We ran DFT (PBEsol) on CrZrN2 in C2/m (parallel spin alignment) and found that its volume is 10.2 Å³/atom.
We ran PET-OMat-S (machine-learned potential) on Gd3FeIn in Pm-3m and found that its bulk modulus is 37 GPa.
We ran DFT (r2SCAN) on ZrNbSi2Bi2 in P4mm and found that its formation energy is -0.32 eV/atom.
When GePb8C in R3m is calculated with WC (remark: doubtful: it includes the strain energy of another functional's geometry), the formation energy is 0.69 eV/atom.
We ran DFT-LDA on Sc4AsSe3 in Cmmm (ε_[010] = +3%, uniaxial) and found that its calculated band gap is 0.00 eV.
We ran TM on Hf3ZrO8 in Amm2 and found that its calculated smallest direct gap is 4.551 eV.
When BaSr2AlO4F in I4/mcm (under biaxial strain of -0.8% in the (110) plane) is calculated with hybrid DFT (HSE06), the strain normal to the (110) plane is 0.564 %.
We ran r2SCAN+rVV10 on Fe4PtPd in F-43m (ε = +2% along [001], all other strain components zero) and found that its density of states within about 0.2 eV of the Fermi level is 0.484 states/eV per atom, its spin polarisation near the Fermi level is -53.20 %, its largest spin moment on one atom is 2.868 μB, its energy relative to the unstrained cell is 4.228 meV/atom and its uniaxial stress, positive in tension is 5.237 GPa.
When TaZn3 in P-6m2 is calculated with DFT (r2SCAN), the elastic constant C13 is 71.70 GPa, the elastic constant C33 is 222.3 GPa, the elastic constant C44 is 65.96 GPa, the Poisson's ratio (Hill average) is 0.339, the longitudinal speed of sound in a polycrystal is 4.180 km/s and the transverse speed of sound in a polycrystal is 2.063 km/s.
We ran DD-RSH-CAM on K2AuCuSe2 in C2/m (same cell size and shape as Rb2AuCuSe2) and found that its calculated band gap is 3.14 eV.
We ran RPA@r2SCAN on CsBr3 in R-3m and found that its formation energy is -1.13 eV/atom. When CsBr3 (Pnma) is measured, the formation enthalpy is -432.6 kJ/mol (298.15 K, National Bureau of Standards evaluation of measurements).
We ran PBEsol+DMFT on TiRh3B in Pm-3m and found that its largest lasting moment of a d shell in the paramagnet is 0.082 μB, its largest instantaneous moment of a d shell is 1.529 μB and its mass enhancement of the quasiparticles is 1.171.